Computed values

r²SCAN run on ilmenite-type MgGeO3 [R-3] (remark: without LO-TO splitting) finished: highest zone-center phonon = 714 cm⁻¹; vs lab value: highest zone-centre phonon 719 cm⁻¹ (powder, 293 K, Raman spectroscopy)
r2SCAN+rVV10 run on Si3O4N2H2 [I-42m] (remark: without LO-TO splitting) finished: highest zone-center phonon = 3519 cm⁻¹
r2SCAN+rVV10 run on Mg2(CH2O2N)(BO3) [Ama2] (remark: without LO-TO splitting) finished: highest zone-center phonon = 3677 cm⁻¹